Os$_3$Ir/Os(0001) (T = 400 °C, p = 100 Pa) by VASP (RPBE) (remark: counted from water less hydrogen) => energy of O(ads) 0.03 eV
Ba2La5Cu12 (P6/mmm), (0001) surface by r2SCAN => specific surface energy 0.24 J/m^2
Cu3Zn2S4 (Pm) by r2SCAN => magnetization M 0.00 μ_B/atom
cubic potassium hexachlorostannate(331) slab (Fm$\bar{3}$m) by r2SCAN+rVV10 => specific surface energy 0.18 J/m^2
Si: the Si(001) surface with 1 Ge and 3 H added, structure 746e4f by our DFT code (PBEsol) => E − E$_{start}$ -0.25 eV
cesium silver bromide CsAgBr$_2$ (P$\bar{4}$m2) by r2SCAN+rVV10 => mean atomic volume 34.0 Å³/atom [experimental value: CsAgBr2 (Cmcm): volume = 33.86 Å³/atom (diffraction)]
SiC: 4H-SiC with 1 C and 2 N added, structure a892cc by our DFT code (PBEsol) => E − E$_{start}$ -0.94 eV
strontium calcium silicide SrCaSi (Pnma) by r2SCAN => density ρ 2.85 g/cc, signed distance to the hull of all other phases (positive above) -19 meV atom⁻¹, cohesive energy (E$_{coh}$) 3.40 eV per atom